Relaxed structures from a DFT study of interstitial Fe in BP (F-43m)

They can include metastable forms and reference structures, such as a clean host or a free molecule. Learned potentials proposed many of the starting structures, and made any amorphous part.

A periodic cell (B27FeP27, charge +4), relaxed in DD-RSH-CAM with forces of up to 0.22 eV/Å left:
55
Lattice="-6.8043 0 6.8043 0 6.8043 6.8043 -6.8043 6.8043 0" pbc="T T T"
B -2.247 2.246 0
B -2.246 0.012 2.237
B -0.01 2.245 2.237
B -4.558 6.788 2.237
P -3.402 3.4 3.418
P -5.67 5.665 3.416
P -7.939 7.94 3.416
B -2.271 2.27 4.527
B -4.533 4.531 4.527
B -6.805 6.802 4.509
B -4.556 0.014 4.553
B -6.79 2.247 4.553
B -9.006 4.601 4.561
B -0.013 4.553 4.553
B -2.248 6.786 4.553
B -4.602 9.003 4.56
P -5.667 3.402 5.684
P -7.91 5.697 5.713
P -3.403 5.663 5.684
P -10.205 7.941 5.684
P -5.698 7.908 5.713
P -7.941 10.204 5.684
B -4.553 2.25 6.795
B -6.802 4.524 6.795
B -2.252 4.55 6.796
B -9.083 6.805 6.795
B -4.524 6.8 6.795
B -6.806 9.082 6.795
B -4.556 11.358 6.803
P -5.696 5.694 7.925
P -12.479 7.93 7.941
P -7.912 7.911 7.925
P -10.206 10.204 7.874
P -7.933 12.479 7.941
P -7.939 3.404 7.952
P -10.202 5.665 7.952
P -3.405 7.94 7.952
P -5.669 10.201 7.952
B -4.58 4.583 9.008
B -9.031 9.021 9.006
B -6.795 11.359 9.042
B -9.073 4.533 9.061
B -6.804 6.802 9.082
B -4.535 9.072 9.06
P -7.94 5.665 10.219
P -10.213 7.843 10.219
P -5.668 7.94 10.219
P -12.561 10.197 10.223
Fe -10.206 10.204 10.223
P -7.852 10.213 10.225
P -10.2 12.566 10.22
P -7.933 7.929 12.488
P -12.481 12.48 12.488
P -10.205 10.205 12.578
B -6.804 6.803 13.605

A periodic cell (B27FeP27, charge -2), relaxed in DD-RSH-CAM:
55
Lattice="-6.8043 0 6.8043 0 6.8043 6.8043 -6.8043 6.8043 0" pbc="T T T"
B -6.804 6.801 0.006
B -4.535 2.264 2.271
B -6.806 4.53 2.28
B -2.268 4.536 2.271
B -9.075 6.799 2.28
B -4.534 6.804 2.28
B -6.802 9.075 2.281
P -3.402 3.4 3.401
P -5.675 5.674 3.401
P -7.933 7.93 3.401
B -6.804 2.273 4.541
B -4.537 4.537 4.547
B -11.335 6.8 4.54
B -2.272 6.803 4.541
B -9.071 9.068 4.547
B -6.803 11.331 4.541
B -9.021 4.582 4.613
B -6.803 6.803 4.553
B -4.578 9.016 4.61
P -5.67 3.401 5.675
P -7.939 5.669 5.66
P -3.4 5.67 5.675
P -10.209 7.935 5.675
P -5.669 7.938 5.66
P -7.938 10.204 5.676
B -6.807 4.547 6.808
B -9.06 6.801 6.808
B -4.549 6.805 6.808
B -11.336 9.077 6.82
B -6.802 9.058 6.809
B -9.077 11.332 6.82
P -7.936 3.4 7.928
P -10.209 5.67 7.927
P -5.67 5.669 7.929
P -12.472 7.94 7.941
P -7.941 7.939 7.932
P -3.398 7.934 7.927
P -10.207 10.206 7.936
P -5.672 10.205 7.927
P -7.941 12.468 7.941
B -4.594 4.594 9.054
B -6.805 6.803 9.064
B -9.021 9.013 9.061
P -7.936 5.669 10.206
P -10.204 7.922 10.2
P -5.671 7.935 10.206
P -12.487 10.21 10.197
Fe -10.211 10.216 10.196
P -7.925 10.201 10.2
P -10.21 12.486 10.197
P -7.943 7.943 12.466
P -10.204 10.204 12.465
P -12.468 12.464 12.465
B -9.08 9.081 13.603
B -11.331 11.326 13.602

A periodic cell (B27FeP27, charge -2, net moment 2 μB), relaxed in DD-RSH-CAM with forces of up to 0.13 eV/Å left:
55
Lattice="-6.8043 0 6.8043 0 6.8043 6.8043 -6.8043 6.8043 0" pbc="T T T"
B -2.259 2.258 0.026
B -4.545 4.542 0.026
B -6.804 6.802 0.011
B -2.267 0.011 2.267
B -4.538 2.265 2.282
B -0.013 2.264 2.267
B -6.791 4.536 2.267
B -2.266 4.536 2.283
B -4.538 6.79 2.267
P -3.402 3.4 3.389
P -5.667 5.665 3.39
P -7.942 7.94 3.389
B -4.533 4.532 4.548
B -6.804 6.803 4.539
B -9.075 9.073 4.548
B -4.55 0.015 4.558
B -6.788 2.254 4.559
B -0.016 4.547 4.559
B -9.037 4.567 4.605
B -2.254 6.786 4.557
B -4.569 9.034 4.604
P -5.669 3.398 5.663
P -7.926 5.68 5.672
P -3.399 5.667 5.663
P -10.21 7.938 5.663
P -5.682 7.924 5.672
P -7.939 10.207 5.663
B -4.541 2.263 6.801
B -6.804 4.534 6.815
B -2.263 4.538 6.801
B -9.072 6.803 6.815
B -4.536 6.801 6.815
B -6.804 9.071 6.815
P -7.941 3.403 7.927
P -10.203 5.666 7.927
P -5.687 5.685 7.915
P -12.47 7.941 7.932
P -7.921 7.919 7.915
P -3.405 7.94 7.926
P -10.206 10.205 7.869
P -5.668 10.202 7.927
P -7.942 12.469 7.932
B -4.594 4.593 9.059
B -6.804 6.803 9.089
B -9.015 9.012 9.06
P -7.938 5.667 10.2
P -10.19 7.853 10.199
P -5.67 7.938 10.2
P -12.559 10.22 10.2
Fe -10.207 10.207 10.192
P -7.855 10.189 10.2
P -10.224 12.558 10.198
P -7.939 7.937 12.465
P -12.474 12.471 12.464
P -10.206 10.204 12.555

A periodic cell (B27FeP27, charge +3, net moment 5 μB), relaxed in DD-RSH-CAM with forces of up to 0.18 eV/Å left:
55
Lattice="-6.8043 0 6.8043 0 6.8043 6.8043 -6.8043 6.8043 0" pbc="T T T"
B -2.264 2.241 0.027
B -4.584 4.56 0.027
B -0.04 2.252 2.248
B -2.291 4.533 2.272
B -4.574 6.782 2.251
P -3.423 3.401 3.393
P -5.686 5.66 3.4
P -7.966 7.946 3.401
B -2.296 2.272 4.53
B -4.552 4.529 4.53
B -6.826 6.803 4.505
B -4.584 0.025 4.568
B -6.802 2.24 4.567
B -9.047 4.578 4.583
B -0.045 4.561 4.568
B -2.263 6.777 4.568
B -4.606 9.027 4.583
P -5.683 3.408 5.661
P -7.929 5.698 5.695
P -3.43 5.658 5.664
P -10.222 7.947 5.664
P -5.723 7.908 5.695
P -7.969 10.198 5.66
B -4.579 2.249 6.79
B -6.827 4.516 6.798
B -2.268 4.553 6.789
B -9.111 6.8 6.798
B -4.541 6.805 6.797
B -0.022 6.803 6.82
B -6.826 9.089 6.798
P -10.228 10.205 7.819
P -7.963 3.409 7.942
P -10.221 5.665 7.942
P -5.725 5.703 7.898
P -12.497 7.934 7.938
P -7.927 7.903 7.898
P -3.432 7.941 7.942
P -5.689 10.197 7.942
P -7.959 12.475 7.939
B -4.618 4.59 9.008
B -9.034 9.015 9.008
B -6.826 6.803 9.082
B -2.274 6.824 9.055
B -4.556 9.072 9.077
B -6.807 11.354 9.053
P -7.962 5.665 10.198
P -10.215 7.812 10.206
P -5.69 7.94 10.197
P -12.62 10.218 10.205
Fe -10.228 10.205 10.221
P -7.837 10.192 10.205
P -10.241 12.598 10.206
P -7.953 7.928 12.482
P -12.503 12.483 12.482
P -10.228 10.205 12.619

A periodic cell (B27FeP27, charge +2), relaxed in DD-RSH-CAM with forces of up to 0.16 eV/Å left:
55
Lattice="-6.8043 0 6.8043 0 6.8043 6.8043 -6.8043 6.8043 0" pbc="T T T"
B -0.032 2.248 2.254
B -2.291 4.532 2.274
B -4.577 6.788 2.253
P -3.424 3.401 3.396
P -5.693 5.667 3.399
P -7.96 7.938 3.399
B -2.292 2.27 4.537
B -4.556 4.532 4.537
B -6.823 6.806 4.533
B -9.045 4.59 4.602
B -0.035 4.554 4.56
B -2.27 6.785 4.559
B -4.608 9.013 4.58
P -5.69 3.402 5.663
P -7.933 5.699 5.685
P -3.425 5.665 5.664
P -10.226 7.94 5.662
P -5.713 7.917 5.685
P -7.962 10.204 5.664
B -4.574 2.251 6.796
B -6.827 4.525 6.804
B -2.274 4.551 6.797
B -9.105 6.804 6.805
B -4.546 6.805 6.805
B -0.022 6.803 6.815
B -2.268 9.048 6.825
B -6.823 9.083 6.805
B -4.581 11.359 6.824
P -7.959 3.403 7.935
P -10.225 5.668 7.934
P -5.715 5.693 7.904
P -12.498 7.934 7.93
P -7.936 7.915 7.905
P -3.427 7.936 7.937
P -10.229 10.206 7.852
P -5.694 10.203 7.938
P -7.959 12.475 7.931
B -4.61 4.594 9.014
B -9.041 9.017 9.013
B -6.826 6.803 9.085
B -2.272 6.812 9.062
B -4.557 9.073 9.079
B -6.82 11.356 9.062
P -7.959 5.667 10.198
P -10.224 7.848 10.202
P -5.693 7.938 10.198
P -12.577 10.21 10.202
Fe -10.233 10.193 10.209
P -7.883 10.199 10.211
P -10.238 12.555 10.206
B -4.58 6.819 11.364
B -6.813 9.05 11.365
P -7.955 7.928 12.476
P -12.503 12.48 12.476
P -10.216 10.216 12.562

A periodic cell (B27FeP27, charge +2, net moment 2 μB), relaxed in DD-RSH-CAM:
55
Lattice="-6.8043 0 6.8043 0 6.8043 6.8043 -6.8043 6.8043 0" pbc="T T T"
B -0.042 2.248 2.247
B -4.578 6.783 2.246
B -2.293 4.532 2.266
P -3.424 3.4 3.403
P -5.693 5.67 3.406
P -7.959 7.936 3.406
B -2.291 2.267 4.532
B -4.557 4.534 4.532
B -0.037 4.547 4.541
B -6.824 6.805 4.536
B -2.277 6.787 4.541
B -9.008 4.62 4.572
B -4.641 8.989 4.564
P -5.692 3.399 5.667
P -7.931 5.697 5.721
P -3.423 5.668 5.667
P -10.23 7.938 5.666
P -5.717 7.913 5.72
P -7.96 10.206 5.667
B -4.575 2.251 6.779
B -6.816 4.525 6.811
B -2.274 4.55 6.779
B -9.104 6.812 6.81
B -4.547 6.795 6.81
B -0.023 6.802 6.798
B -6.835 9.081 6.811
B -2.279 9.062 6.804
B -4.569 11.348 6.805
P -10.228 10.205 7.824
P -7.963 3.4 7.941
P -10.229 5.665 7.94
P -5.7 5.68 7.94
P -12.5 7.934 7.931
P -7.951 7.926 7.941
P -3.423 7.941 7.941
P -5.689 10.206 7.941
P -7.958 12.474 7.933
B -4.581 4.551 9.019
B -9.075 9.051 9.019
B -6.826 6.803 9.081
B -2.272 6.821 9.052
B -4.556 9.073 9.071
B -6.807 11.357 9.052
P -7.963 5.665 10.206
P -10.255 7.835 10.221
P -5.689 7.941 10.207
P -12.597 10.181 10.219
Fe -10.227 10.206 10.224
P -7.863 10.231 10.221
P -10.2 12.57 10.223
B -4.57 6.817 11.344
B -6.812 9.06 11.345
P -7.959 7.936 12.47
P -10.225 10.208 12.546
P -12.497 12.473 12.47

A periodic cell (B27FeP27, charge +1, net moment 1 μB), relaxed in DD-RSH-CAM:
55
Lattice="-6.8043 0 6.8043 0 6.8043 6.8043 -6.8043 6.8043 0" pbc="T T T"
B -2.273 0.013 2.261
B -0.029 2.253 2.263
B -2.289 4.533 2.275
B -4.572 6.788 2.262
P -3.424 3.401 3.397
P -5.695 5.669 3.398
P -7.957 7.938 3.396
B -2.29 2.269 4.537
B -4.558 4.534 4.537
B -6.829 6.802 4.54
B -0.029 4.546 4.551
B -9.051 4.59 4.593
B -2.274 6.788 4.551
B -4.608 9.017 4.597
P -5.695 3.4 5.661
P -7.945 5.69 5.694
P -3.424 5.669 5.661
P -10.23 7.938 5.66
P -5.717 7.917 5.694
P -7.958 10.207 5.661
B -4.573 2.254 6.784
B -6.825 4.529 6.811
B -2.275 4.549 6.785
B -9.105 6.807 6.812
B -4.551 6.801 6.811
B -0.019 6.802 6.811
B -6.831 9.078 6.813
B -2.274 9.058 6.823
B -4.569 11.349 6.823
P -10.231 10.208 7.827
P -7.958 3.399 7.938
P -10.228 5.667 7.937
P -5.705 5.683 7.918
P -12.494 7.937 7.932
P -7.948 7.923 7.92
P -3.423 7.938 7.936
P -5.693 10.206 7.937
P -7.961 12.474 7.93
B -4.587 4.572 9.022
B -9.066 9.037 9.017
B -6.826 6.803 9.081
B -4.558 9.072 9.079
B -6.816 11.354 9.064
P -7.957 5.667 10.202
P -10.239 7.85 10.215
P -5.694 7.938 10.201
P -12.569 10.201 10.207
Fe -10.216 10.195 10.185
P -7.881 10.216 10.212
P -10.225 12.559 10.204
B -4.572 6.817 11.354
B -6.818 9.057 11.355
P -7.958 7.934 12.472
P -12.495 12.474 12.47
P -10.229 10.199 12.551
